DFT results

An isolated sheet of ordered InGa0.5Al0.5Se3 in Cm (2 layers) was studied in HSE06@PBE, where its computed band gap equals 1.8 eV.
Within PBE, the (110) surface of NbP in I41md (8.3 Å film) is found to have a computed band gap of 0.0 eV. In the lab, bulk NbP (non-centrosymmetric tetragonal, I41md) shows a band gap of 0 eV (metallic, no gap).
Within HSE06@PBE, zinc-blende SiGe in F-43m is found to have a computed band gap of 1.1 eV. In experiments on Si0.5Ge0.5 (alloy, amorphous), the optical gap is 1.45 eV (film, hydrogenated a-Si,Ge:H, about 50 at.% Ge, glow discharge, Tauc plot).
ScIn2GaO6 in R3 was studied in MS2, where its computed band gap equals 2.6 eV.